HSE06 predicts that neutral Nb on the Ta site in TaNbSn [I4mm] (27-atom simulation cell, with respect to the elemental phases) (remark: doubtful: it includes the strain energy of another functional's geometry) has an energy of formation of -0.22 eV.
r2SCAN gives the Fe$_4$Co$_3$Pd (110) surface [I4$_1$/amd] (6.1 Å thick layer) a surface energy of 2.24 J/m2.
BEEF-vdW gives Cd$_2$ZrScBi$_2$ [P$\bar{4}$m2] an electronic DOS in a window of about ±0.4 eV centered on the Fermi energy of 0.652 states/eV per atom and an energy of mixing ΔE$_{mix}$ (reference states: CdScBi and CdZrBi, both in space group P4/nmm) of 30.14 meV/atom.
HSE06 gives the RbAgH$_2$Br$_4$ (010) surface [I222] (8.1 Å thick layer) a film thickness (nucleus to nucleus) of 7.227 Å and a closest atom–atom distance of 1.490 Å.
r2SCAN gives a Mg-on-Au substitution in Au$_2$ZnAt$_4$ [P$\bar{4}$2m] (substitution level 1/8) a substitution energy of -1.42 eV.
PBEsol gives the Cu$_2$FeAlO$_4$ (11$\bar{2}$0) surface [P$\bar{3}$m1] (4.2 Å thick layer) a net spin moment of 0.37 μB per atom.
HSE06 predicts that neutral La on the Ca site in CaLaPTe [R3m] (periodic cell with 28 atoms) has a calculated largest gap near E$_F$ of 1.163 eV and a calculated ε(lowest unoccupied) − ε(highest occupied) of 0.000 eV.
HSE06 predicts that the ordered In$_{0.2}$Al$_{0.8}$P$_{0.8}$As$_{0.2}$ (11$\bar{2}$0) surface [R3m] (7.9 Å thick layer) has a calculated direct band gap of 2.253 eV.
GFN1-xTB (tight binding) predicts that PdRhRu$_{12}$ [P2/m] has an average volume per atom of 14.2 Å^3/atom.
r2SCAN gives P substituting for C in CsCuC2 [P42/mmc] (1 in 16) a total magnetic moment per cell of 1 μB and a largest on-site spin moment of 0.261 μB.
HSE06 predicts that Cu substituting for Au in Hf5Co2Au [I4/mcm] (1 in 4) has a substitution energy of 1.16 eV.
WC gives a vanadium-on-Ti substitution in TiCu$_2$Al [Fm$\bar{3}$m] (25% V-doped) an electronic DOS in a window of about ±0.4 eV centered on the Fermi energy of 0.544 states/eV per atom, a spin polarisation of the electronic states near the Fermi level of 26.19 % and a largest on-site spin moment of 1.507 μB.
DD-r²SCANH gives MgBe$_2$S$_3$ [Cc] a calculated largest gap near E$_F$ of 4.764 eV and a calculated ε(lowest unoccupied) − ε(highest occupied) of 4.764 eV.
PBEsol gives the TiAlV$_2$C$_4$ (010) surface [C2/m] (4.4 Å thick layer) (remark: doubtful: the cells may differ in a second way, such as a distortion that only some of them made, so their differences needn't come from the stated change) a work function of 4.62 eV.
PBEsol predicts that a F-on-O substitution in LiLa$_2$FeO$_6$ [R$\bar{3}$] (substitution level 1/24) (remark: not the ground state) has a total magnetic moment per cell of 11 μB and a largest on-site spin moment of 2.097 μB.
WC predicts that monoclinic Ga2S3 [Cc] has an average volume per atom of 21.2 Å^3/atom. Measurements on it find a volume of 21.34 Å³/atom (294 K, diffraction).
PBEsol gives a (110)-oriented slab of Y$_5$PdTe$_4$ (around 13 Å in thickness, indices relative to the ordered structure's axes, outermost Te exchanged for Se) a work function of 3.15 eV.
HSE06 predicts that a Li-on-Au substitution in Y$_3$Au$_2$Al$_7$ [R$\bar{3}$m] (25% Li-doped) has an electronic DOS in a window of about ±0.4 eV centered on the Fermi energy of 0.295 states/eV per atom.
vdW-DF-cx predicts that a neutral Al-on-Mn antisite in TaVMn2Ir2Al2 [P-4m2] (32-atom cell) has an electronic DOS in a window of about ±0.4 eV centered on the Fermi energy of 0.648 states/eV per atom.
HSE06 gives Zn$_2$WO$_4$ [C2/c] a calculated largest gap near E$_F$ of 1.881 eV and a calculated ε(lowest unoccupied) − ε(highest occupied) of 1.881 eV.
r²SCAN+D3(BJ)-ATM gives Zr6Si2O15F [P1] (close pair) a largest on-site spin moment of 0.420 μB.
optB88-vdW predicts that the ordered Hg$_{0.6}$Zn$_{0.4}$Te (100) surface [C2] (5.0 Å thick layer) has an IP of 5.02 eV.
r²SCAN+SOC predicts that the (001) surface of TiTaSn [I4/mmm] (7.3 Å film) has a calculated bandgap energy of 0.00 eV.
PBEsol+SOC gives Fe$_4$PdNi$_5$ [Pmmm] an electronic DOS in a window of about ±0.4 eV centered on the Fermi energy of 0.898 states/eV per atom, a largest on-site spin moment of 2.717 μB and a largest orbital moment magnitude on any atom of 0.054 μB.
MACE-MPA-0 (machine-learned potential) predicts that YScSb$_2$ [P$\bar{3}$m1] has an elastic tensor component C$_{44}$ of 44.86 GPa, a VRH Poisson's ratio of 0.243, an aggregate compressional wave velocity V$_P$ of 4.297 km/s, a S-wave velocity of the polycrystalline material of 2.505 km/s and a θ$_D$ from elastic constants of 270.4 K.
rVV10 gives an As-on-Se substitution (site 2 of 5) in ordered In$_{0.875}$Ga$_{0.125}$Te$_{0.375}$Se$_{0.625}$ [P3m1] (substitution level 1/15) (remark: doubtful) a total magnetic moment per cell of 0.332 μB and a largest on-site spin moment of 0.049 μB.
r2SCAN gives a neutral Te vacancy (site 3 of 4) in Cd$_2$HgSeTe$_2$ [P3m1] (periodic cell with 36 atoms) an average outward movement of the atoms coordinating the defect site of -0.133 Å and a displacement d$_{max}$ of the most displaced host atom of 2.119 Å.
r2SCAN gives ScPdGa [Pnma] a lattice parameter along the a axis of 6.265 Å, a b of 4.375 Å, a c-axis length of 7.542 Å, a calculated density of 7.104 g/cc, an average nearest-neighbor distance ⟨d$_{NN}$⟩ of 2.628 Å and a closest atom–atom distance of 2.534 Å. Experiment gives it a = 6.281, b = 4.358, c = 7.552 Å (X-ray diffraction, on the paper's own axes).
SevenNet-l3i5 (machine-learned potential) gives GaSnBi [Cm] (remark: doubtful: it relaxed to a cell whose proportions differ from the given one's by over 8%) a G$_H$ of 2.95 GPa, an aggregate Young's modulus Y (VRH) of 8.65 GPa, a VRH Poisson's ratio of 0.465, an aggregate compressional wave velocity V$_P$ of 2.342 km/s, a S-wave velocity of the polycrystalline material of 0.600 km/s and a θ$_D$ from elastic constants of 68.15 K.
vdW-DF-cx predicts that the CaIrGaAl (11$\bar{2}$0) surface [R3m] (4.3 Å thick layer) has a work function of 2.71 eV.
r²SCAN+rVV10 gives the Ni$_3$Cu$_4$ (001) surface [C2/m] (5.2 Å thick layer) an electronic DOS in a window of about ±0.2 eV centered on the Fermi energy of 0.708 states/eV per atom, a spin polarisation of the electronic states near the Fermi level of -52.69 % and a largest on-site spin moment of 0.726 μB.
r2SCAN gives the Al$_2$NP (110) surface [Pmc2$_1$] (6.0 Å thick layer) a surface energy of 0.95 J/m2.